Calculated properties

LDA predicts that SrCaHf2O6 (strontium calcium hafnium oxide) (space group P4/mmm) (at 2 GPa) has a cell length a of 5.705 Å, a lattice constant c of 4.034 Å, a crystal density of 7.344 g/cc, an average nearest-neighbor distance ⟨dNN⟩ of 2.183 Å, a shortest Ca nearest-neighbour distance of 2.844 Å and a longest Ca–X distance (X = first-shell neighbor) of 2.853 Å.

PBEsol predicts that Na2TlScBr6 (sodium thallium scandium bromide) (space group Fm-3m) (at 8 GPa) has a cell length a of 10.49 Å, a crystal density of 4.452 g/cc, an average nearest-neighbor distance ⟨dNN⟩ of 2.760 Å and an average Na-site bond length (12 nearest neighbors) of 3.713 Å.

PBE+D3(BJ) gives WTi2ReS8 (tungsten titanium rhenium sulfide) (space group P-6m2) ((0001) plane strained biaxially by +0.8%) a cell length a of 3.259 Å, a lattice constant c of 23.35 Å, a crystal density of 5.585 g/cc, an average nearest-neighbor distance ⟨dNN⟩ of 2.413 Å, a shortest Ti nearest-neighbour distance of 2.407 Å and a longest Ti–X distance (X = first-shell neighbor) of 2.425 Å.

PBE+D3(BJ) gives ZrMo2ReS8 (zirconium molybdenum rhenium sulfide) (space group P3m1) ((0001) plane strained biaxially by +2.4%) a cell length a of 3.340 Å, a lattice constant c of 23.61 Å, a crystal density of 5.282 g/cc, an average nearest-neighbor distance ⟨dNN⟩ of 2.454 Å, a shortest Mo nearest-neighbour distance of 2.445 Å and a longest Mo–X distance (X = first-shell neighbor) of 2.448 Å.

r2SCAN predicts that ThReB4 (thorium rhenium boride) (space group Cmmm) has a cell length a of 7.479 Å, a lattice parameter b of 9.571 Å, a lattice constant c of 3.738 Å, a crystal density of 11.45 g/cc, an average nearest-neighbor distance ⟨dNN⟩ of 2.029 Å and a shortest Re nearest-neighbour distance of 2.338 Å.

PBEsol predicts that Sc3In2N5 (scandium indium nitride) (space group R-3m) ((0001) plane strained biaxially by +2.4%) has a cell length a of 3.311 Å, a lattice constant c of 38.40 Å, a crystal density of 5.936 g/cc, an average nearest-neighbor distance ⟨dNN⟩ of 2.282 Å, a shortest N nearest-neighbour distance of 2.263 Å and a longest N–X distance (X = first-shell neighbor) of 2.342 Å.

r2SCAN gives B20 FeSi ((111) plane strained biaxially by -2%) a cell length a of 4.363 Å, a crystal density of 6.719 g/cc, an average nearest-neighbor distance ⟨dNN⟩ of 2.238 Å, a shortest Fe nearest-neighbour distance of 2.229 Å, a longest Fe–X distance (X = first-shell neighbor) of 2.724 Å and a strain perpendicular to the (111) plane of 1.106 %. Experimentally, unstrained FeSi (P213) has a = 4.483 Å. Experimentally, unstrained FeSi (cubic, P213) has a density of 6.21 g/cm³.

rev-vdW-DF2 gives Cd2PI (space group P3m1) a cell length a of 4.393 Å, a lattice constant c of 7.637 Å, a crystal density of 4.980 g/cc, an average nearest-neighbor distance ⟨dNN⟩ of 2.621 Å, a shortest P nearest-neighbour distance of 2.464 Å and a longest P–X distance (X = first-shell neighbor) of 2.541 Å.

PBE predicts that SrNi2As2 (strontium nickel arsenide) (space group I4/mmm) has a cell length a of 4.158 Å, a lattice constant c of 10.65 Å, a crystal density of 6.401 g/cc, an average nearest-neighbor distance ⟨dNN⟩ of 2.564 Å, a shortest Ni nearest-neighbour distance of 2.380 Å and a longest Ni–X distance (X = first-shell neighbor) of 2.380 Å. Experimentally, it has a = 4.148, c = 10.231 Å (ThCr2Si2-type collapsed tetragonal, single crystal, 300 K, single-crystal XRD).

PBEsol gives GaAl5P6 (gallium aluminum phosphide) (space group Cm) (-2.4% axial strain in the [010] direction) a cell length a of 20.23 Å, a lattice parameter b of 3.775 Å, a lattice constant c of 6.744 Å, a crystal density of 2.679 g/cc, an average nearest-neighbor distance ⟨dNN⟩ of 2.351 Å and a shortest Al nearest-neighbour distance of 2.351 Å.

PBE predicts that KW3O9 (space group P6mm) has a cell length a of 7.461 Å, a lattice constant c of 3.847 Å, a crystal density of 6.577 g/cc and an average nearest-neighbor distance ⟨dNN⟩ of 2.030 Å.

PBEsol predicts that RbAu3NI (space group P3m1) has a cell length a of 5.684 Å, a lattice constant c of 6.076 Å, a crystal density of 7.984 g/cc and an average nearest-neighbor distance ⟨dNN⟩ of 2.398 Å.